PET-OMat-S (machine-learned potential) run on Au3Hg4 [I4/mmm] (remark: without LO-TO splitting) finished: ω_max(Γ) = 120 1/cm
DFT-PBEsol run on Sc4AsS4 [C2/m] (remark: without LO-TO splitting) finished: ω_max(Γ) = 338 1/cm
DFT-PBEsol run on Fe2SnSi [P4/mmm] (remark: without LO-TO splitting) finished: ω_max(Γ) = 383 1/cm
EAM (force field) run on TiTaFePt [F-43m] (remark: without LO-TO splitting) finished: ω_max(Γ) = 237 1/cm
DFT-r2SCAN run on YIG (Y3Fe5O12) (remark: without LO-TO splitting) finished: ω_max(Γ) = 730 1/cm [measured: highest zone-centre phonon = 739 cm⁻¹ (single crystal, polarised Raman scattering)]
DFT-r2SCAN run on ordered Cd0.5Zn0.5S0.25Se0.75 [P3m1] (remark: without LO-TO splitting) finished: ω_max(Γ) = 314 1/cm
EAM (force field) run on Co6PtNi5 [Immm] (remark: without LO-TO splitting) finished: ω_max(Γ) = 310 1/cm
PET-OMat-S (machine-learned potential) run on La3ScBiSb3 [Amm2] (remark: without LO-TO splitting) finished: ω_max(Γ) = 172 1/cm
PET-OMat-S (machine-learned potential) run on Mn2Co3Sn [Cmmm] (remark: without LO-TO splitting) finished: ω_max(Γ) = 291 1/cm
MACE-MPA-0 (machine-learned potential) run on Pd3Au4 [Immm] (remark: without LO-TO splitting) finished: ω_max(Γ) = 159 1/cm
DFT-r2SCAN run on Al2O3 [Pbca] (remark: without LO-TO splitting) finished: ω_max(Γ) = 859 1/cm [measured: Al2O3 (corundum, R-3c): highest zone-centre phonon = 751 cm⁻¹ (ceramic, Raman backscattering)]
BLYP+U run on KSbF6 [R-3] (remark: without LO-TO splitting) finished: ω_max(Γ) = 594 1/cm